DFT results

| crystal | symmetry | case | measured | method | remark | result |
|---|---|---|---|---|---|---|
| Pb16PdZr3Ti12O48 | #107 | - | - | r2SCANh | - | volume 13.1 Å³/atom |
| TaRe2 | #139 | (103) surface plane | - | r²SCAN | - | work function 4.85 eV |
| Pb2AlNbO6 | #225 | (11-20) surface plane | - | r²SCAN | - | ionization energy 6.28 eV |
| Bi4Nb4O15Cl2 | P-1 | - | - | r2SCAN+D4 | - | formation energy -2.29 eV/atom |
| Y2Th3Sn3 | #193 | (10-10) surface plane | - | r²SCAN | on (10−10), C next to Y, H to Th and Y | barrier to splitting gaseous CH4 in r2SCAN 0.77 eV; barrier to splitting adsorbed CH4 in r2SCAN 0.87 eV; transition-state energy for splitting CH4 in r2SCAN 0.77 eV; energy of CH4's fragments side by side in r2SCAN -0.16 eV |
| As2O3 (arsenic(III) oxide) | #4 | - | As2O3 (P21/c): bulk modulus 15.4 GPa (fitted together with its high-pressure forms, by compression) | r2SCAN+rVV10 | - | bulk modulus 20 GPa |
| CaAl2SiO6 | P21/c | - | - | r²SCAN | - | shear modulus 84 GPa; Young's modulus 210 GPa |
| Ni4GeSi | Pmn21 | (011) surface, no spin | - | r²SCAN | - | surface energy 1.77 J/m2 |
| Sc4Zr9S24 | C2/m | - | - | r2SCAN+rVV10 | - | bulk modulus 44 GPa |
| TlGaCl6 | #18 | - | - | r2SCAN+rVV10 | - | shear modulus 5 GPa; Young's modulus 13 GPa |
| Ca2NdAg2 | #127 | face: (0 0 1) | - | a learned potential, on slabs that it relaxed and DFT didn't | - | mean surface energy of the equilibrium shape, from slabs that a learned potential relaxed and DFT didn't 0.87 J/m²; share of the equilibrium shape on its main form of face, from slabs that a learned potential relaxed and DFT didn't 22 %; flatness of the equilibrium shape, from slabs that a learned potential relaxed and DFT didn't 1; elongation of the equilibrium shape, from slabs that a learned potential relaxed and DFT didn't 1.01; sphericity of the equilibrium shape, from slabs that a learned potential relaxed and DFT didn't 0.98; share of the equilibrium shape on {001}, from slabs that a learned potential relaxed and DFT didn't 8 % |
| GeSi4H2Br | #12 | - | - | r2SCAN+rVV10 | - | volume 21.3 Å³/atom |
| Ba5PtAuAl18 | P4/nmm | - | - | r²SCAN | - | calculated band gap 0.00 eV |
| Tl10Sr9O14 | #12 | - | - | the study of doping limits (r2SCAN+rVV10, against HSE06's band edges) | - | p-type doping limit above the valence-band top 0.50 eV; n-type doping limit below the conduction-band bottom 0.74 eV; lower doping limit 0.50 eV |
| paraelectric antimony sulfide iodide | #62 | - | optical gap 1.95 eV (paraelectric, 300 K, optical absorption edge) | HSE | - | calculated band gap 2.27 eV |
| Pd4Ga3Sb | P21 | - | - | r²SCAN | - | volume 16.1 Å³/atom |
| Na2Si2O5 | I-4 | - | - | HSE | - | calculated band gap 5.43 eV |
| CsMgMnSbO6 | #2 | - | - | GGA-PBEsol | - | calculated least direct gap 1.77 eV |
| CaNi4Al | #65 | H interstitial (H_i) | - | GGA-PBEsol | - | binding energy of one added H atom 0.56 eV; volume that one added H atom takes up 2.8 Å³; change of the cell's net moment with one H atom added 0.00 μB |
| ScGaO3 | #148 | - | - | HSE | - | calculated least direct gap 6.29 eV |
| La2ThTe3 | #71 | - | - | r²SCAN | - | bulk modulus 66 GPa |
| Cs2Rb3Sr2Ta2O8F3 | #5 | - | - | r²SCAN | - | density 4.26 g/cm³; energy above competing phases 27 meV/atom; cohesive energy 5.35 eV/atom |
| Sr2SF2 | #164 | - | - | r2SCAN+rVV10 | - | volume 20.4 Å³/atom |
| Ir4Si5 | #11 | neutral Ir vacancy defect (Vac_Ir), at the Ir-rich extreme | - | r²SCAN | - | formation energy 2.35 eV |